Crystal	Space group	System	Theory	Remark	Result	observed
spinel Ni$_3$O$_4$	-	-	DFT (PBEsol)	-	ρ$_{calc}$ 6.201 g/cm3; mean distance to the closest neighbouring atom 1.891 Å; cell length a 8.012 Å; average distance from the Ni site to its first coordination shell 1.913 Å	-
Mg1 Se2 Zn1	Pmc2$_1$, no. 26	-	DFT (PBE)	-	ρ$_{calc}$ 4.065 g/cm3; mean distance to the closest neighbouring atom 2.512 Å; cell length a 4.144 Å; b lattice parameter 7.206 Å; lattice constant c 6.775 Å; mean bond length between the Se site and its 4 nearest neighbours 2.543 Å	-
N1 Sc1	P6$_3$/mmc, no. 194	-	DFT-LDA	-	ρ$_{calc}$ 3.801 g/cm3; mean distance to the closest neighbouring atom 2.117 Å; cell length a 3.667 Å; lattice constant c 4.423 Å; mean bond length between the Sc site and its 4 nearest neighbours 2.141 Å	N1 Sc1 (Fm-3m): density 4.2 g/cm³
N2 Nb1 Ta1	P$\bar{3}$m1, no. 164	P-3m1 order with 12% unlike pairs	DFT (PBEsol)	-	ρ$_{calc}$ 12.02 g/cm3; mean distance to the closest neighbouring atom 2.190 Å; cell length a 2.950 Å; lattice constant c 22.13 Å	-
bcc Co	-	-	DFT (PBE)	doubtful	ρ$_{calc}$ 8.780 g/cm3	Co (hexagonal, P63/mmc): density 8.8 g/cm³ (293 K)
Ba2 O6 Ti1 Zr1	P4/mmm, no. 123	-	DFT-LDA	-	ρ$_{calc}$ 6.403 g/cm3; mean distance to the closest neighbouring atom 2.158 Å; cell length a 5.704 Å; lattice constant c 4.063 Å; mean bond length between the Ti site and its 6 nearest neighbours 1.982 Å	-
As8 Te9	R$\bar{3}$m, no. 166	-	PBE+D3(BJ)	-	ρ$_{calc}$ 6.548 g/cm3; mean distance to the closest neighbouring atom 2.833 Å; cell length a 4.032 Å; lattice constant c 94.43 Å; average distance from the As site to its first coordination shell 2.862 Å	-
2H-Ag	-	-	DFT (PBE)	-	ρ$_{calc}$ 10.01 g/cm3; mean distance to the closest neighbouring atom 2.932 Å; cell length a 2.939 Å; lattice constant c 4.782 Å; mean bond length between the Ag site and its 12 nearest neighbours 2.936 Å	a = 2.93, c = 4.79 Å (diffraction); Ag (Fm-3m): density 10.5 g/cm³ (pure)